DFT results

Q: What does MS2 give for the (010) surface of tin(II) sulfide (Pnma) (thickness t = 10.0 Å)?
A: The E_vac − E_CBM is 4.24 eV.
Experimentally, SnS (Pnma) has an electron affinity of 3.65 eV (single crystal, 300 K, XPS and IPES).

Task: estimate the PBEsol result for the (100) surface of FeMoSi₂ (P2₁) (thickness t = 9.3 Å).
Answer: DOS within ~0.2 eV of EF 0.842 states/eV per atom, electron spin polarization in an energy window around EF 0.18 % and highest spin moment of any atom 1.494 Bohr magnetons

Q: What does SevenNet-0 (machine-learned potential) give for HfZr₃O₈ (I-42m)?
A: The volume per atom is 11.6 A^3/atom.

Q: What does PBEsol give for ZrTa (Cmmm)?
A: The cell length a is 3.370 Å, the cell length b is 4.727 Å, the cell parameter along the c axis is 4.880 Å, the mass per unit volume is 11.63 g/cm³, the mean nearest-neighbor separation is 2.903 Å and the minimum atomic pair distance r_min is 2.903 Å.

Task: estimate the PBE result for the (010) surface of Bi₄PO₄Cl (C2/m) (thickness t = 7.8 Å).
Answer: E_vac − E_CBM 3.44 eV

Task: estimate the PW91 result for a neutral V_Si center (site 1 of 4) in SnSi₄C₅ (P3m1) (relative to the pure elements, supercell of 30 atoms) (remark: doubtful: it includes the strain energy of another functional's geometry).
Answer: ΔEf 6.78 eV

Q: What does r²SCAN give for a neutral Te vacancy in a sheet of Bi2Te2S (35-atom cell)?
A: The E_vac − E_VBM is 5.37 eV.

Task: estimate the GLLB-SC result for SnGe₂Se₂Te (P3m1).
Answer: CBM effective mass 0.29 m0

Task: estimate the optB88-vdW result for the (010) surface of Pb₆SeS₅ (C2/m) (thickness t = 6.4 Å).
Answer: work function 4.33 eV

Q: What does SevenNet-l3i5 (machine-learned potential) give for B1 sodium fluoride?
A: The volume per atom is 13.0 A^3/atom.
As measured, it has a volume of 12.44 Å³/atom (303 K, diffraction).

Q: What does LDA give for the (11-20) surface of Ge₅Si₂C (P3m1) (thickness t = 9.4 Å) (remark: doubtful: it includes the strain energy of another functional's geometry)?
A: The surface energy per unit area is 0.63 J/m2.

Task: estimate the PBEsol result for the (110) surface of HfTiSe₄ (I4₁/amd) (thickness t = 6.2 Å).
Answer: surface energy per unit area 0.23 J/m2

Task: estimate the PBEsol result for Mg₂SnSiN₄ (P2₁).
Answer: average high-frequency dielectric constant 5.233 and mean long-wavelength refractive index 2.288

Q: What does PET-MAD-S 1.6 (machine-learned potential) give for the (010) surface of IrMoO₅ (Amm2) (thickness t = 7.9 Å)?
A: The surface energy per unit area is 0.68 J/m2.

Task: estimate the GFN1-xTB (tight binding) result for nantokite (cuprous chloride).
Answer: incompressibility 60 GPa
Experimentally, it has a bulk modulus of 39.3 GPa (sphalerite).

Q: What does r²SCAN+D3(BJ)-ATM give for a two-dimensional (2D) nanosheet of delta-gallium(II) selenide (1 ML)?
A: The cleaving energy is 0.21 J/m2.